Simulation summary

Task: estimate the HSE06 result for monoclinic Ge₂Ir₃Si₂Zr (space group #6).
Answer: average volume per atom 16.6 A^3/atom

Task: estimate the r²SCAN result for hexagonal ScNbN₂ (scandium niobium nitride) (space group #187).
Answer: average volume per atom 11.0 A^3/atom

Q: What does PBEsol give for trigonal Li₁₄Mn₂O₉ (lithium manganese oxide) (space group #147) (biaxially strained by +2% in the (0001) plane)?
A: The average volume per atom is 9.4 A^3/atom.

Task: estimate the PET-OMAD-S (machine-learned potential) result for orthorhombic intermetallic Ti₆CdSn (space group #25).
Answer: average volume per atom 17.3 A^3/atom

Task: estimate the r2SCAN+D3(BJ) result for rhombohedral HfS₃Se₃Zr₂ (space group #146).
Answer: average volume per atom 23.9 A^3/atom

Task: estimate the r²SCAN result for orthorhombic intermetallic TaCu₆Al₅ (space group #65) (biaxially strained by +0.8% in the (001) plane).
Answer: average volume per atom 13.4 A^3/atom

Task: estimate the mBEEF result for tetragonal intermetallic MgIrLi₂ (space group #139).
Answer: average volume per atom 14.0 A^3/atom

Q: What does r2SCAN+rVV10 give for O1-NiO2 (space group P-3m1)?
A: The average volume per atom is 9.6 A^3/atom.

Task: estimate the mBEEF result for orthorhombic S₃Sn₄Te (space group #38) (biaxially strained by -0.8% in the (100) plane).
Answer: average volume per atom 27.1 A^3/atom

Task: estimate the r2SCAN+D3(BJ) result for monoclinic Pt₃Se₄Te₂ (space group #8) (under 6 GPa pressure).
Answer: average volume per atom 20.1 A^3/atom

Q: What does HSE06+D3 give for orthorhombic C₆H₁₈AlCl₃N₂ (space group #62) (uniaxially strained by +1% along [100])?
A: The average volume per atom is 10.0 A^3/atom.
When unstrained C6H18AlCl3N2 (Pnma) is measured, the volume is 10.38 Å³/atom (203 K, diffraction).

Task: estimate the PET-OMat-S (machine-learned potential) result for monoclinic As₂La₈S₃Sb₃ (space group #12) (uniaxially strained by -0.5% along [001]).
Answer: average volume per atom 30.2 A^3/atom

Task: estimate the BEEF-vdW result for monoclinic Ge₆Se₅Te (space group #12).
Answer: average volume per atom 25.3 A^3/atom

Task: estimate the r²SCAN result for rhombohedral PtPdSi₄ (platinum palladium silicide) (space group #166).
Answer: average volume per atom 16.0 A^3/atom

Q: What does PBE give for hexagonal intermetallic Zr₂Mn₃Ga (space group #194)?
A: The average volume per atom is 14.9 A^3/atom.

Q: What does PET-OMat-S (machine-learned potential) give for PdCuIn2 (space group P-6m2)?
A: The average volume per atom is 18.5 A^3/atom.

Task: estimate the PET-OMat-S (machine-learned potential) result for ErRu2GeC (space group Cmcm).
Answer: average volume per atom 15.6 A^3/atom

Task: estimate the r²SCAN result for tetragonal In₅N₄P (space group #119).
Answer: average volume per atom 17.4 A^3/atom

Q: What does MS1 give for cubic ZnCuAl₄O₈ (zinc copper aluminum oxide) (space group #216) (under 8 GPa pressure)?
A: The average volume per atom is 9.2 A^3/atom.

Q: What does PBEsol give for M-carbon (C)?
A: The average volume per atom is 5.9 A^3/atom.
In experiments on C (Fd-3m), the volume is 5.67 Å³/atom (313 K, diffraction).

Task: estimate the GFN1-xTB (tight binding) result for tetragonal Al₃As₂P (space group #119).
Answer: average volume per atom 21.5 A^3/atom

Task: estimate the EAM (force field) result for hcp Fe (space group P63/mmc).
Answer: average volume per atom 11.7 A^3/atom
Measurements on Fe (Im-3m) find a volume of 11.84 Å³/atom (diffraction).

Q: What does PBEsol give for NaHg2GaS4 (space group I-42m) (+1.5% biaxial strain in the (001) plane)?
A: The average volume per atom is 24.2 A^3/atom.

Task: estimate the MACE-MPA-0 (machine-learned potential) result for monoclinic GeIn₂O₇Sn (space group #8).
Answer: average volume per atom 14.3 A^3/atom